Calculated properties

Task: estimate the HSE result for GaAl4N5 (space group I-4).
Answer: calculated smallest direct gap 4.962 eV

Q: What does GGA-PBEsol give for Cd3SeTe2 (space group I-4m2, #119)?
A: The lowest optical phonon at the zone centre (negative if imaginary) is 30.08 cm⁻¹.

Q: What does r²SCAN+D3(BJ) give for Ti4SeS3Te4 (space group Cm, #8)?
A: The density is 5.142 g/cm³, the mean distance to the nearest neighbour is 2.539 Å, the lattice constant a is 12.47 Å, the lattice constant b is 7.042 Å, the lattice constant c is 8.611 Å and the β of the conventional cell is 131.5 °.

Task: estimate the EV93 result for Ca2Pt6Si (space group C2/m, #12).
Answer: density of states within about 0.2 eV of the Fermi level 0.337 states/eV per atom

Task: estimate the DD-RSH-CAM result for AgAu3Al4O8 (space group R-3m).
Answer: calculated smallest direct gap 2.365 eV

Task: estimate the PET-OMAD-S+D3(BJ) (machine-learned potential) result for In3Ga3NP4As (space group P1, #1) ((010) plane strained biaxially by -0.75%).
Answer: energy relative to the unstrained cell 1.053 meV/atom and mean in-plane stress, positive in tension -1.074 GPa

Task: estimate the DFT-LDA result for C6H6N2O2S (space group P-1, #2).
Answer: electron effective mass 2.47 electron masses

Q: What does GGA-PBEsol give for Mn2IrCo2CuAl2 (space group P-4m2) (P-4m2 order with 67% unlike pairs)?
A: The density of states within about 0.4 eV of the Fermi level is 0.602 states/eV per atom, the spin polarisation near the Fermi level is 27.55 %, the largest spin moment on one atom is 3.022 μB and the energy relative to the P-4m2 order with 100% unlike pairs is 5.178 meV/atom.

Task: estimate the r²SCAN result for Co3Pd4Ni (space group Pmm2, #25) (+1% strain along [010], no Poisson relaxation).
Answer: magnetic moment 1.03 μB per atom

Q: What does HISS give for C10H8N2S2 (space group P21/c, #14) (at p = 1 GPa)?
A: The calculated band gap is 3.90 eV.

Q: What does r²SCAN give for Ge7Si6C (space group R3m, #160) (at p = 12 GPa)?
A: The change in volume is -10.28 %.

Q: What does GGA-PBEsol give for Sc3Ti3FeBiSb (space group P-6)?
A: The density of states within about 0.4 eV of the Fermi level is 1.098 states/eV per atom, the spin polarisation near the Fermi level is 4.54 % and the largest spin moment on one atom is 0.904 μB.

Task: estimate the r²SCAN result for V4WRu (space group P4/mmm, #123).
Answer: lattice constant a 3.004 Å, lattice constant c 9.083 Å, density 9.903 g/cm³ and mean distance to the nearest neighbour 2.600 Å

Q: What does HSE give for Ta2Ru4NiPt (space group P4/mmm, #123) (remark: doubtful: it includes the strain energy of another functional's geometry)?
A: The formation energy is -0.47 eV per atom.

Q: What does MACE-MPA-0 (machine-learned potential) give for Cu10AlCo (space group P-62m, #189)?
A: The volume is 12.1 Å³ per atom.

Q: What does GGA-PBEsol give for Pu3Cd (space group P4mm)?
A: The volume is 21.4 Å³ per atom.

Task: estimate the r²SCAN result for Fe2In3 (space group P-3m1, #164) ((0001) in-plane biaxial strain of +2%, no out-of-plane cell relaxation).
Answer: density of states within about 0.2 eV of the Fermi level 0.345 states/eV per atom, spin polarisation near the Fermi level -33.76 %, largest spin moment on one atom 2.785 μB, energy relative to the unstrained cell 8.825 meV/atom and mean in-plane stress, positive in tension 3.454 GPa

Task: estimate the r²SCAN result for TiAl3-type VPt3 (-1% strain applied along the [001] axis).
Answer: volume 14.7 Å³ per atom
Experiment gives unstrained VPt3 (I4/mmm) a volume of 14.36 Å³/atom (diffraction).

Task: estimate the r²SCAN result for GdY3Sc4O12 (space group Pm, #6) (remark: doubtful).
Answer: electron effective mass 3.18 electron masses

Q: What does HSE give for Cd3Hg4STe6 (space group R3m, #160)?
A: The calculated band gap is 0.42 eV.

Q: What does GGA-PBEsol give for Nb4W5 (space group P-3m1, #164)?
A: The density of states within about 0.2 eV of the Fermi level is 0.517 states/eV per atom, the shear modulus (Hill average) is 99.98 GPa, the Young's modulus (Hill average) is 265.4 GPa, the elastic constant C11 is 385.4 GPa, the elastic constant C12 is 193.3 GPa and the elastic constant C13 is 192.5 GPa.

Q: What does GAM give for RhLi7 (space group Fm-3m, #225)?
A: The volume is 16.6 Å³ per atom.

Task: estimate the r²SCAN result for Cs4Ca2Cl4IBr3 (space group Amm2) (+0.5% uniaxial strain along [010]).
Answer: energy relative to the unstrained cell 0.054 meV/atom and uniaxial stress, positive in tension 0.150 GPa

Task: estimate the GGA-PBEsol result for ordered Hf0.5Zr0.5O2 (space group P-4m2, #115).
Answer: static dielectric constant 55.3
As measured, Hf0.5Zr0.5O2 (alloy, mixed orthorhombic/tetragonal) has a static permittivity of 36 (298 K, 10 nm ALD film, oxygen-rich (10 s ozone dose), 1 kHz, zero bias, small-signal capacitance).